Calculated properties

Task: estimate the r2SCAN result for Ti3Pd4 [I4/mmm].
Answer: volume 15.5 Å³/atom

Q: What does r2SCAN give for Ba5Al2Si2 [Immm] (treated as non-magnetic)?
A: The volume is 38.2 Å³/atom.

Q: What does HSE06 give for CaMg2Bi2 [P-3m1]?
A: The volume is 30.1 Å³/atom.
In experiments on CaMg2Bi2 (P-3m1), the volume is 29.57 Å³/atom (173 K, diffraction).

Task: estimate the r2SCAN result for Pd4Zn [R-3m].
Answer: volume 14.7 Å³/atom

Q: What does r2SCAN give for Li2In2GeSe6 [Cc]?
A: The volume is 26.5 Å³/atom.
Experimentally, it has a volume of 25.68 Å³/atom (296 K, diffraction).

Task: estimate the r2SCAN result for YNiGa [Pnma].
Answer: volume 17.8 Å³/atom

Q: What does r2SCAN give for CdPd3O4 [Pm-3n]?
A: The volume is 11.9 Å³/atom.
Experimentally, it has a volume of 11.83 Å³/atom (diffraction).

Q: What does r²SCAN+rVV10 give for BaPd3Si [Imma]?
A: The volume is 20.6 Å³/atom.

Task: estimate the r2SCAN result for Ba5Ga5Pb [P-6m2].
Answer: volume 31.4 Å³/atom

Q: What does HSE06+D3 give for Cu2HgGeTe2Se2 [C2]?
A: The volume is 24.7 Å³/atom.

Q: What does r2SCAN give for TbRu2Ge2 [I4/mmm]?
A: The volume is 17.6 Å³/atom.
Experimentally, TbRu2Ge2 (I4/mmm) has a volume of 17.55 Å³/atom (diffraction).

Task: estimate the r2SCAN result for Fe3Co6NiGa2 [P-3m1].
Answer: volume 11.3 Å³/atom

Q: What does HSE06 give for AlAsO3 [Pnma]?
A: The volume is 9.8 Å³/atom.

Task: estimate the r²SCAN+U result for ilmenite-type LiTaO3 [R-3].
Answer: volume 11.2 Å³/atom
As measured, LiTaO3 (R3c) has a volume of 10.57 Å³/atom (293 K, diffraction).

Task: estimate the r2SCAN result for LaRhGa3 [Cmcm].
Answer: volume 19.4 Å³/atom

Q: What does r2SCAN give for Be2PN3 [Cmc2_1]?
A: The volume is 7.8 Å³/atom.